In experiments on ZrNbP (Pnma), the volume is 17.08 Å³/atom (diffraction).
Q: What does r2SCAN give for ZrNbP [#62]?
A: The volume is 17.1 Å³ per atom.